## PtBa₂Se (space group R-3m, #166)
DFT (r2SCAN) results
lattice parameter along the a axis: 4.606 Å
c: 22.68 Å
density ρ: 6.561 g/cm^3
mean nearest-neighbour distance: 3.247 Å

## SrCO₃ (space group R3m, #160), -0.75% uniaxial strain parallel to [0001]
hybrid DFT (HSE06) results
lattice parameter along the a axis: 5.144 Å
c: 8.553 Å
density ρ: 3.752 g/cm^3
mean nearest-neighbour distance: 1.538 Å
shortest center-to-vertex distance in the Sr coordination polyhedron: 2.553 Å
maximum distance from Sr to its first-shell neighbors: 2.744 Å
measured: unstrained SrCO3 (strontianite, Pnma): density 3.72 g/cm³ (specific gravity)

## Al₂Ru₃TaTi₄ (space group P4mm, #99)
DFT (r2SCAN) results
lattice parameter along the a axis: 3.048 Å
c: 16.45 Å
density ρ: 7.930 g/cm^3
mean nearest-neighbour distance: 2.667 Å

## HfTi2Al4 (space group I4/mmm)
DFT (r2SCAN) results
lattice parameter along the a axis: 6.660 Å
c: 5.345 Å
density ρ: 5.353 g/cm^3
mean nearest-neighbour distance: 2.661 Å

## MgGaP (space group P4/nmm)
DFT (r2SCAN) results
lattice parameter along the a axis: 3.680 Å
c: 8.568 Å
density ρ: 3.578 g/cm^3
mean nearest-neighbour distance: 2.411 Å

## CdBaOSe (space group P6₃mc, #186), ε_biax = +1.5% in the (0001) plane
DFT (r2SCAN) results
lattice parameter along the a axis: 4.373 Å
c: 12.46 Å
density ρ: 5.545 g/cm^3
mean nearest-neighbour distance: 2.389 Å
shortest center-to-vertex distance in the Cd coordination polyhedron: 2.125 Å
maximum distance from Cd to its first-shell neighbors: 2.125 Å

## TlWOBr₄ (space group C2/m, #12), ε_biax = +1.6% in the (100) plane
r²SCAN+rVV10 results
lattice parameter along the a axis: 12.87 Å
unit cell dimension b: 3.842 Å
c: 7.899 Å
density ρ: 6.510 g/cm^3
mean nearest-neighbour distance: 2.462 Å
shortest center-to-vertex distance in the Tl coordination polyhedron: 3.327 Å

## CsHHfF6 (space group P1)
DFT (PBEsol) results
remark: doubtful
lattice parameter along the a axis: 5.133 Å
unit cell dimension b: 5.516 Å

## ScYAsTe (space group R3m, #160)
DFT (r2SCAN) results
lattice parameter along the a axis: 4.041 Å
c: 21.19 Å
density ρ: 5.593 g/cm^3
mean nearest-neighbour distance: 2.822 Å

## Cr₂Sr₂OS₂F₂ (space group I4/mmm, #139), external pressure of 12 GPa
DFT (r2SCAN) results
lattice parameter along the a axis: 3.969 Å
c: 16.59 Å
density ρ: 5.051 g/cm^3
mean nearest-neighbour distance: 2.295 Å
average S-site bond length (4 nearest neighbors): 2.563 Å

## KC₂N₂Br (space group C2/m, #12)
DFT (PBEsol) results
lattice parameter along the a axis: 7.321 Å
unit cell dimension b: 4.417 Å
c: 9.069 Å
density ρ: 1.940 g/cm^3
mean nearest-neighbour distance: 1.601 Å
lattice angle β of the conventional cell: 93.42 degrees

## Ga₂Cu₂STe₃ (space group C2, #5), ε_biax = -1% in the (001) plane
hybrid DFT (HSE06) results
lattice parameter along the a axis: 12.82 Å
unit cell dimension b: 5.851 Å
c: 5.922 Å
density ρ: 5.669 g/cm^3
mean nearest-neighbour distance: 2.423 Å
shortest center-to-vertex distance in the Ga coordination polyhedron: 2.337 Å

## ZrS₂ (space group P6₃mc, #186), ε_biax = -4.5% in the (0001) plane
HSE06+D3 results
lattice parameter along the a axis: 3.498 Å
c: 12.34 Å
density ρ: 3.945 g/cm^3
mean nearest-neighbour distance: 2.522 Å
shortest center-to-vertex distance in the S coordination polyhedron: 2.521 Å
maximum distance from S to its first-shell neighbors: 2.522 Å
measured: unstrained ZrS2 (C6 (CdI2 type), P-3m1): density 3.87 g/cm³ (298 K)

## IrRuTiCd (space group Imm2, #44)
DFT (r2SCAN) results
lattice parameter along the a axis: 4.430 Å
unit cell dimension b: 4.431 Å
c: 6.272 Å
density ρ: 12.23 g/cm^3
mean nearest-neighbour distance: 2.714 Å
average bond length from Cd to its 8 closest atoms: 2.714 Å

## ZrMo2SiC4 (space group P3m1)
DFT (r2SCAN) results
lattice parameter along the a axis: 3.429 Å
c: 10.13 Å
density ρ: 5.784 g/cm^3
mean nearest-neighbour distance: 1.984 Å

## LaCsTe₂ (space group R3m, #160)
hybrid DFT (HSE06) results
lattice parameter along the a axis: 4.736 Å
c: 27.05 Å
density ρ: 4.997 g/cm^3
mean nearest-neighbour distance: 3.400 Å
shortest center-to-vertex distance in the Cs coordination polyhedron: 3.831 Å
maximum distance from Cs to its first-shell neighbors: 3.912 Å

## AlZnIrTi (space group F-43m, #216), -3% uniaxial strain parallel to [111]
DFT (r2SCAN) results
lattice parameter along the a axis: 6.088 Å
density ρ: 9.796 g/cm^3
mean nearest-neighbour distance: 2.557 Å
shortest center-to-vertex distance in the Al coordination polyhedron: 2.552 Å
maximum distance from Al to its first-shell neighbors: 2.664 Å
avg. transverse strain ε_T: 0.700 %

## Li2LaAlO4 (space group I-42m)
DFT (r2SCAN) results
lattice parameter along the a axis: 5.196 Å
c: 6.659 Å
density ρ: 4.503 g/cm^3
mean nearest-neighbour distance: 1.909 Å
shortest center-to-vertex distance in the La coordination polyhedron: 2.430 Å
maximum distance from La to its first-shell neighbors: 2.746 Å

## ilmenite-type LiAsO₃ (space group R-3, #148)
DFT (r2SCAN) results
lattice parameter along the a axis: 4.816 Å
c: 14.12 Å
density ρ: 4.561 g/cm^3
mean nearest-neighbour distance: 1.858 Å
measured: a = 4.808, c = 14.21 Å (diffraction); LiAsO3 (C2/c): density 3.66 g/cm³ (single crystal, pycnometry)

## MgHgSi2P4 (space group I-4)
hybrid DFT (HSE06) results
lattice parameter along the a axis: 5.667 Å
c: 10.43 Å
density ρ: 4.016 g/cm^3
mean nearest-neighbour distance: 2.326 Å
average bond length from Si to its 4 closest atoms: 2.253 Å

## MoZr2TiN4 (space group Cmmm)
DFT (r2SCAN) results
remark: doubtful: the k-mesh, or the interpolation on it, may be too coarse
lattice parameter along the a axis: 6.306 Å
unit cell dimension b: 8.879 Å
c: 3.133 Å

## Sc2AuIn (space group P4/mmm)
DFT (r2SCAN) results
lattice parameter along the a axis: 3.370 Å
c: 7.367 Å
density ρ: 7.975 g/cm^3
mean nearest-neighbour distance: 2.969 Å

## SnGe₂C (space group R3m, #160)
DFT (r2SCAN) results
lattice parameter along the a axis: 3.781 Å
c: 18.76 Å
density ρ: 5.919 g/cm^3
mean nearest-neighbour distance: 2.164 Å
shortest center-to-vertex distance in the Sn coordination polyhedron: 2.288 Å
maximum distance from Sn to its first-shell neighbors: 2.288 Å

## ZnMoNbTi (space group P4mm, #99), -2% uniaxial strain parallel to [001]
DFT (r2SCAN) results
lattice parameter along the a axis: 3.278 Å
c: 5.905 Å
density ρ: 7.908 g/cm^3
mean nearest-neighbour distance: 2.728 Å
shortest center-to-vertex distance in the Mo coordination polyhedron: 2.727 Å
maximum distance from Mo to its first-shell neighbors: 3.278 Å

## NbCrN (space group P4/nmm)
DFT (r2SCAN) results
lattice parameter along the a axis: 3.009 Å
c: 7.356 Å
density ρ: 7.923 g/cm^3
mean nearest-neighbour distance: 2.074 Å
measured: a = 3.037, c = 7.391 Å (Z-phase)

## PtRbO₆Cl (space group P312, #149), +1% uniaxial strain parallel to [0001]
DFT (r2SCAN) results
lattice parameter along the a axis: 4.893 Å
c: 6.411 Å
density ρ: 5.147 g/cm^3
mean nearest-neighbour distance: 1.870 Å
shortest center-to-vertex distance in the Pt coordination polyhedron: 1.985 Å
maximum distance from Pt to its first-shell neighbors: 1.985 Å

## 2H-WTe2 (space group P63/mmc), -0.8% uniaxial strain along [0001]
r²SCAN+rVV10 results
lattice parameter along the a axis: 3.541 Å
c: 14.10 Å
density ρ: 9.523 g/cm^3
mean nearest-neighbour distance: 2.722 Å
shortest center-to-vertex distance in the Te coordination polyhedron: 2.722 Å
maximum distance from Te to its first-shell neighbors: 2.722 Å
measured: unstrained WTe2 (Pmn21): density 9.4 g/cm³

## Cs2ZrBr5I (space group I4mm)
DFT (r2SCAN) results
lattice parameter along the a axis: 7.905 Å
c: 11.15 Å
density ρ: 4.213 g/cm^3
mean nearest-neighbour distance: 2.953 Å
shortest center-to-vertex distance in the I coordination polyhedron: 2.895 Å
maximum distance from I to its first-shell neighbors: 2.895 Å

## ordered In₀.₂₅Al₀.₇₅P (space group P-4m2, #115), external pressure of 0.5 GPa
DFT (r2SCAN) results
lattice parameter along the a axis: 3.933 Å
c: 11.14 Å
density ρ: 3.079 g/cm^3
mean nearest-neighbour distance: 2.391 Å
shortest center-to-vertex distance in the In coordination polyhedron: 2.519 Å
maximum distance from In to its first-shell neighbors: 2.519 Å

## Al₃InP₂As₂ (space group P3m1, #156)
DFT (r2SCAN) results
lattice parameter along the a axis: 4.010 Å
c: 13.19 Å
density ρ: 3.684 g/cm^3
mean nearest-neighbour distance: 2.422 Å

## Mg₂NaRbAs₂ (space group P4mm, #99)
DFT (r2SCAN) results
lattice parameter along the a axis: 4.472 Å
c: 8.081 Å
density ρ: 3.154 g/cm^3
mean nearest-neighbour distance: 2.917 Å

## CdAl4P4Se (space group R3m)
hybrid DFT (HSE06) results
lattice parameter along the a axis: 3.923 Å
c: 49.12 Å
density ρ: 3.220 g/cm^3
mean nearest-neighbour distance: 2.396 Å